Task: estimate the DFT (r2SCAN) result for monoclinic RuInS4 [P2_1/c, No. 14].
Answer: mean atomic volume 18.6 Å3/atom

Task: estimate the DFT (PBEsol) result for orthorhombic Ti3Ru3IrPt2Sn3 [Imm2, No. 44] (uniaxial [100] strain of +2.25%).
Answer: mean atomic volume 15.6 Å3/atom

Task: estimate the optPBE-vdW result for ScGe2BiTe5 [P3m1].
Answer: mean atomic volume 31.0 Å3/atom

In experiments on C14H8ClNO2 (P212121) at ambient pressure, the volume is 10.99 Å³/atom (294 K, diffraction).
Task: estimate the SCAN+rVV10 result for orthorhombic C14H8ClNO2 [P2_12_12_1, No. 19] (at 1.5 GPa) (remark: doubtful: the cell isn't fully relaxed).
Answer: mean atomic volume 9.3 Å3/atom

Q: What does vdW-DF3-opt2 give for cubic Rh2AuGe [Fm-3m, No. 225]?
A: The mean atomic volume is 15.0 Å3/atom.

Q: What does GAM give for tetragonal AgInGeSe4 [I-4, No. 82]?
A: The mean atomic volume is 29.7 Å3/atom.

Experimentally, TmCd3 (Cmcm) has a volume of 22.60 Å³/atom (diffraction).
Task: estimate the PBEsol+U result for cubic TmCd3 [Pm-3m, No. 221].
Answer: mean atomic volume 23.5 Å3/atom

Task: estimate the DFT (r2SCAN) result for orthorhombic V3CP [Cmcm, No. 63].
Answer: mean atomic volume 11.2 Å3/atom